Computed values

With DFT (PBE), we obtain for Fe3CoB4 in Pm (-1.5% uniaxial strain along [010]) a volume of 7.9 Å³/atom.
Calculations on InAlPSb in R3m, no. 160 with PBE+D3(BJ) yield a volume of 27.1 Å³/atom.
With DFT (PBE), we obtain for RhCu2Al3 in Fmm2, no. 42 a volume of 14.2 Å³/atom.
Calculations on VMo2GeSi5 in Cm, no. 8 with MACE-MPA-0 (machine-learned potential) yield a volume of 13.5 Å³/atom.
With DFT (PBEsol), we obtain for MnFe2Ni9 in P4/mmm, no. 123 (ε_biax = +0.5% in the (001) plane) a volume of 10.7 Å³/atom.
With MACE-MPA-0 (machine-learned potential), we obtain for PbSi5 in P3m1, no. 156 a volume of 23.5 Å³/atom.
With DFT (PBE), we obtain for Cd2Zn6SeS5Te2 in Cmm2, no. 35 (ε_biax = +2% in the (001) plane) a volume of 24.6 Å³/atom.
Calculations on HfSn3Se8 in I-42m, no. 121 (ε_biax = +0.75% in the (001) plane) with DFT (PBEsol) yield a volume of 25.1 Å³/atom.
Calculations on Ta in Im-3m with DFT-LDA yield a volume of 17.2 Å³/atom. In experiments on it, the volume is 18.06 Å³/atom (diffraction).
Calculations on SnGe2O6 in C2, no. 5 (ε_biax = -1.2% in the (001) plane) with PET-OMat-S (machine-learned potential) yield a volume of 15.4 Å³/atom.
With DFT (PBEsol), we obtain for Cd2SeTe in P3m1, no. 156 (at 4 GPa) a volume of 29.2 Å³/atom.
With DFT (PBEsol), we obtain for ZnGeN2 in R-3m, no. 166 (ε_biax = +1.5% in the (10-10) plane) a volume of 9.7 Å³/atom. In the lab, unstrained ZnGeN2 (Pna21) shows a volume of 11.40 Å³/atom (diffraction).
With CHGNet 0.3.0+D3(BJ) (machine-learned potential), we obtain for AlN in F-43m, no. 216 a volume of 10.4 Å³/atom. In experiments on AlN (P63mc), the volume is 10.43 Å³/atom (diffraction).
Calculations on Ba2TiSi2O8 in P4bm (+3% biaxial strain in the (001) plane) with DFT (PBE) yield a volume of 15.6 Å³/atom. Experimentally, unstrained Ba2TiSi2O8 (P4bm) has a volume of 16.17 Å³/atom (diffraction).
Calculations on NaMgAs in P4/nmm, no. 129 (ε_biax = +1.2% in the (001) plane) with DFT (PBE) yield a volume of 23.7 Å³/atom. In the lab, unstrained NaMgAs (P4/nmm) shows a volume of 23.26 Å³/atom (diffraction).
With DFT (PBEsol), we obtain for Zr5Al2C3 in R-3m, no. 166 (ε_biax = -1% in the (0001) plane) a volume of 15.9 Å³/atom.
With r2SCAN meta-GGA, we obtain for LuTmIn2 in Fm-3m (remark: doubtful: the cell may not be fully relaxed) a volume of 25.8 Å³/atom.
With DFT (PBEsol), we obtain for CaIn2Te4 in I-4, no. 82 a volume of 34.7 Å³/atom.
With DFT (PBEsol), we obtain for YSc2AlN4 in P2/m, no. 10 (-1.5% [010] uniaxial strain) a volume of 11.3 Å³/atom.
Calculations on MoReS4 in Pmma, no. 51 with PBE+D3(BJ) yield a volume of 17.0 Å³/atom.
Calculations on HfGe2SiO8 in Imm2 (at 4 GPa) with DFT-LDA yield a volume of 9.5 Å³/atom.
Calculations on ScTaC2 in P63/mmc, no. 194 (ε_biax = -0.5% in the (11-20) plane) with DFT (PBE) yield a volume of 11.7 Å³/atom.
With SevenNet-l3i5+D3(BJ) (machine-learned potential), we obtain for Cd5HgZn2Se8 in P3m1, no. 156 a volume of 27.4 Å³/atom.
With WC, we obtain for In2PAs in R3m, no. 160 a volume of 27.3 Å³/atom.